First-principles data

Crystal & Space group & Theory & Theoretical energy gap [eV] & measured \\
\hline
PbZrO4 & P2/c & r2SCAN & 2.30 & - \\
Bi14CrO24 & P1 & HSE06 & 3.62 & - \\
YZnAl & P63/mmc & r2SCAN & 0.00 & - \\
CaGeTe2 & R-3m & HSE06 with spin-orbit coupling & 1.86 & - \\
Ag2GaBS4 & I-4 & HSE06 & 2.82 & - \\
Y3GaN & Pm-3m & r2SCAN & 0.00 & - \\
LiAgI2 & P3m1 & HSE06 & 3.32 & - \\
Tl3PaF8 & Pm-3m & HSE06 & 4.42 & - \\
ordered CaZr0.5Ti0.5GeO5 & P-1 & HSE06 & 4.93 & - \\
3R-AgScO2 & - & HSE06 & 3.53 & optical gap 3.8 eV (powder, diffuse reflectance) \\
BaSiSe3 & C2/m & HSE06 & 2.98 & - \\
Ba4Sr2Y3Sb3O18 & P1 & HSE06 & 5.66 & - \\
KBiTe2 & R-3m & HSE06 & 1.65 & - \\
Zr3WN6 & Ia-3 & HSE06 & 1.86 & - \\
yttrium orthoscandate (YScO3) & Ibca & G0W0 with spin-orbit coupling & 6.23 & YScO3 (amorphous): band gap 6.0 eV (film) \\
InGeSe & R-3m & HSE06 & 0.75 & - \\
SrSi7N10 & Pc & HSE06 & 5.35 & - \\
ordered Hg0.5Zn0.5Te0.25Se0.75 & C2 & HSE06 with spin-orbit coupling & 0.78 & - \\
perovskite KMgF3 & Pm-3m & HSE06 & 9.61 & - \\
FeSbS & P21/c & r2SCAN & 0.84 & - \\
rhombohedral lanthanum tungsten nitride & - & G0W0 with spin-orbit coupling & 1.77 & band gap 1.2 eV (powder) \\
Ga4Al2O9 & P-1 & G0W0 with spin-orbit coupling & 5.77 & - \\
C3H8S2 & P21/c & evGW0 & 7.19 & - \\
ZnAlAsS & R3m & DD-RSH-CAM with spin-orbit coupling & 2.55 & - \\
calcium metavanadate (CaV2O6) & C2/m & DD-RSH-CAM & 6.40 & - \\
SrH2Cl4 & Fddd & HSE06 & 7.01 & - \\
Ba2CoO4 & P21/c & r²SCAN+U & 1.81 & - \\
arupite (Ni3(PO4)2·8H2O) & - & r²SCAN+U+rVV10 & 4.34 & - \\
changchengite (BiIrS) & - & HSE06 & 1.47 & - \\
manganese(II) tungstate (MnWO4) & P2/c & HSE06 & 3.53 & - \\
HfTi5C5 & C2/m & r2SCAN & 0.00 & - \\
NaCa2Cl5 & Cmcm & HSE06 & 6.60 & - \\